DFT results

Q: What does r²SCAN give for SrAg8Ga4 (I4/mmm)?
A: The shear modulus is 22 GPa and the Young's modulus is 59 GPa.

Q: What does r²SCAN give for Sc4Pt7Ga6 (Im-3m)?
A: The volume is 16.4 Å³/atom.

Q: What does AFQMC on the volume (with the RPA's size correction) give for SrZn2As2 (P-3m1)?
A: The bulk modulus by AFQMC is 63.3 GPa, the volume by AFQMC is 22.44 Å³ per atom and the correction by AFQMC to the volume is 0.3 %.

Task: estimate the r²SCAN result for a (001)-oriented BaBe2N2 surface (I4/mcm).
Answer: surface energy 0.84 J/m2

Q: What does r2SCAN+U give for HfTi2O6 (C2/m)?
A: The density is 5.93 g/cm³ and the energy above competing phases is 64 meV/atom.

Q: What does r²SCAN give for LuFeB4 (Pbam) (remark: the magnetic order is undecided)?
A: The net magnetic moment is 0.00 μB/atom.

Task: estimate the r²SCAN result for Sc5Ir19P12 (P-62m).
Answer: net magnetic moment 0.00 μB/atom

Q: What does r²SCAN give for a (10-14)-oriented Sc3MgCo8 surface (R3m)?
A: The surface energy is 2.04 J/m2.

Q: What does r²SCAN give for Pr4CuS3 (I4/mmm)?
A: The formation energy is -1.75 eV/atom.

Task: estimate the r²SCAN result for Cu2Cd3P10 (R3m).
Answer: bulk modulus 72 GPa

Task: estimate the r²SCAN result for CrTa2S6 (C2/m).
Answer: volume 20.9 Å³/atom

Q: What does r²SCAN give for a (10-10)-oriented C14 TbMg2 surface?
A: The work function is 3.39 eV.

Task: estimate the r²SCAN result for MnFe3Al4 (I4/mmm).
Answer: volume 12.8 Å³/atom

Task: estimate the r2SCANh result for Sr4Sn3O10 (Cmce).
Answer: volume 14.8 Å³/atom

Q: What does r²SCAN give for the (10-10) surface of Fe6Al2B (P-62m)?
A: The surface energy is 2.04 J/m2.

Task: estimate the the RPA on formation and cohesion (on r2SCAN's orbitals) result for Sc2SCl2 (C2/m).
Answer: cohesive energy by the RPA 4.71 eV per atom and formation energy by the RPA -2.13 eV per atom

Q: What does r²SCAN give for a (213)-oriented Fe2Co surface (I4/mmm)?
A: The work function is 4.14 eV.

Task: estimate the the RPA on formation and cohesion (on r2SCAN's orbitals) result for HfNb3 (Fm-3m).
Answer: formation energy by the RPA 0.08 eV per atom and cohesive energy by the RPA 6.73 eV per atom

Q: What does derived from G0W0@HSE06 give for ordered Mg0.5Hg0.5Se (Pmn2_1)?
A: The widening of HSE06's gap by G0W0 is 0.44 eV.

Q: What does r2SCAN+U+rVV10 give for GaV3O9 (C2/c)?
A: The volume is 14.7 Å³/atom.

Task: estimate the r²SCAN result for a (101)-oriented Nb4FeP surface (P4/mcc).
Answer: work function 4.01 eV

Q: What does HSE give for CdGaSbTe (R3m)?
A: The calculated band gap is 0.60 eV.

Q: What does r²SCAN give for A15 V3Ge (no spin)?
A: The volume is 13.3 Å³/atom.
Measurements on V3Ge (Pm-3n) find a volume of 13.55 Å³/atom (diffraction).

Task: estimate the r²SCAN result for pyrite-type zinc diselenide (Pa-3).
Answer: calculated band gap 1.14 eV